Computed values

| crystal | symmetry | case | experiment | method | remark | result |
|---|---|---|---|---|---|---|
| monoclinic VNbO$_5$ | Cm, monoclinic | - | - | PBEsol | - | calculated band gap 1.68 eV |
| zinc-blende indium bismuthide (110) surface | - | t$_{film}$ = 4.7 Å | - | PBEsol | - | surface energy 0.29 J/m2 |
| HfNbN2 | P-3m1 | (11-20) surface, 6.0 Å film | - | r2SCAN | doubtful: it includes the strain energy of another functional's geometry | surface energy 2.63 J/m2 |
| monoclinic sodium manganese dioxide (NaMnO$_2$) | P2/c, monoclinic | - | NaMnO2 (C2/m): ordered moment = 2.92 μB (for Mn, neutron powder diffraction) | vdW-DF-cx | - | largest spin moment on one atom 3.450 μB |
| MoPO5 | #85 | - | - | HSE06@PBE | - | calculated gap between filled and empty levels 2.367 eV; largest spin moment on one atom 0.820 μB |
| rhombohedral ZnMgGe$_2$O$_6$ | R3, rhombohedral | - | - | PBE | - | shear modulus (Hill average) 74.50 GPa; Young's modulus (Hill average) 193.8 GPa; elastic constant C11 329.2 GPa; elastic constant C12 133.5 GPa; elastic constant C13 76.18 GPa; elastic constant C33 255.6 GPa |
| rock-salt calcium selenide (110) surface | - | t$_{film}$ = 10.5 Å | - | revTPSS | - | ionization energy 4.28 eV |
| orthorhombic Ti$_3$TaSi$_4$ | Pmmm, orthorhombic | - | - | r2SCAN | - | density of states within about 0.4 eV of the Fermi level 0.535 states/eV per atom |
| monoclinic selenium (Se) | C2, monoclinic | - | Se (phase not stated): density = 4.79 g/cm³ (at STP) | r²SCAN+D3(BJ) | - | lattice constant a 7.471 Å; lattice constant b 4.321 Å; lattice constant c 5.021 Å; density 4.855 g/cm³; mean distance to the nearest neighbour 2.383 Å; mean distance from Se to its 2 nearest neighbours 2.384 Å |
| tetragonal BiSn (100) surface | I$\bar{4}$m2, tetragonal | t$_{film}$ = 15.5 Å | - | PBEsol | - | work function 4.07 eV |
| orthorhombic Pd$_3$TaTi$_2$Si$_3$ | Amm2, orthorhombic | - | - | PBEsol | - | density of states within about 0.4 eV of the Fermi level 0.564 states/eV per atom |
| Co3Pd | Pmm2 | Ni substituting for Pd, 1 in 8 | - | LDA | - | lattice constant a 2.524 Å; lattice constant b 4.023 Å; lattice constant c 4.363 Å; mean distance from the doped site to its 12 nearest neighbours 2.468 Å; change in volume per atom -1.315 % |
| D03 GaFe$_3$ (110) surface | - | t$_{film}$ = 4.0 Å | - | PBEsol | - | net moment 1.82 μB/atom |
| V | Im-3m | (110) surface, 8.5 Å film | V (bcc, Im-3m): mean surface energy = 2.5 J/m² | PET-MAD-S 1.6 (machine-learned potential) | - | surface energy 2.64 J/m2 |
| cubic perovskite barium titanate | - | - | a = 4.01 Å (cubic perovskite) | LDA | - | lattice constant a 3.945 Å |
| CoPtSi2 | Pmc21 | - | - | PBE | - | energy of formation -0.63 eV/atom |
| monoclinic TaBiS$_4$ | Cm, monoclinic | neutral V$_{Ta}$, supercell size: 36 atoms, reference: pure elements | - | optB88-vdW | doubtful: it includes the strain energy of another functional's geometry | defect formation energy 5.08 eV |
| HfMoN2 | P-6m2 | V substituting for Mo, 25% V | - | PBEsol | - | lattice constant a 2.960 Å; lattice constant c 5.473 Å; mean distance from the doped site to its 6 nearest neighbours 2.121 Å; change in volume per atom -1.554 % |
| rhombohedral CrLiSSe (11$\bar{2}$0) surface | R3m, rhombohedral | t$_{film}$ = 3.6 Å | - | r2SCAN | - | work function 5.04 eV |
| cubic Mg$_5$Li$_3$ | Im$\bar{3}$m, cubic | - | - | PET-MAD-S 1.6 (machine-learned potential) | - | shear modulus (Hill average) 16.45 GPa; Young's modulus (Hill average) 41.63 GPa; elastic constant C11 36.28 GPa; elastic constant C12 26.23 GPa; elastic constant C44 34.33 GPa; highest zone-centre vibration of the computed cell 323.8 cm⁻¹ |
| Ta2MoSiN2 | Amm2 | - | - | PBE | - | volume 13.4 Å³/atom |
| trigonal SnGe$_2$ | P3m1, trigonal | neutral Ge$_{Sn}$ (site 2 of 2), 24-atom host supercell, Ge-rich regime | - | LDA | - | defect formation energy 0.13 eV |
| InGa2AlO6 | Cm | - | - | r²SCAN+D4 | doubtful: it includes the strain energy of another functional's geometry | energy of formation -2.37 eV/atom |
| δ′-dititanium nitride | - | - | - | PBEsol | - | density of states within about 0.2 eV of the Fermi level 0.416 states/eV per atom |
| calcium monosilicide (CaSi) | - | thin (001)-oriented layer, ~8 Å thick | - | PBEsol | - | density of states within about 0.2 eV of the Fermi level 0.484 states/eV per atom |
| hexagonal Sb$_2$Ge$_3$O$_9$ | P6$_3$/m, hexagonal | 2D slab, layer count 1 | - | PBEsol+D3(BJ) | doubtful: it includes the strain energy of another functional's geometry | energy of formation -1.40 eV/atom |
| zinc-blende boron phosphide | - | - | formation enthalpy = -29 kcal/mol (cubic, 295 K, from violet phosphorus) | r2SCAN | - | energy of formation -0.49 eV/atom |
| tetragonal ZnZrHf (110) surface | I4mm, tetragonal | t$_{film}$ = 9.1 Å | - | PBE | - | density of states within about 0.2 eV of the Fermi level 1.044 states/eV per atom |
| trigonal cadmium germanium nitride (CdGeN$_2$) | P3m1, trigonal | (11$\bar{2}$0) face, t$_{film}$ = 9.8 Å | - | PBEsol | - | mean distance to the nearest neighbour 1.910 Å; distance between the film's outermost nuclei 9.002 Å; shortest distance between two atoms 1.745 Å |
| SnO | Pmn21 | sheet, 4 layers | SnO (P4/nmm): optical gap = 4.2 eV (nanostructure, 1 layer, electron energy-loss onset) | optB86b-vdW | - | calculated band gap 1.54 eV |
| monoclinic SiGe | Cm, monoclinic | - | Si0.5Ge0.5 (alloy, amorphous): optical gap = 1.45 eV (film, hydrogenated a-Si,Ge:H, about 50 at.% Ge, glow discharge, Tauc plot) | HSE06 | - | calculated widest gap near the Fermi level 1.105 eV; calculated gap between filled and empty levels 1.105 eV |
| cubic AuScGe (110) surface | F$\bar{4}$3m, cubic | t$_{film}$ = 8.9 Å | - | PBE | - | surface energy 1.36 J/m2 |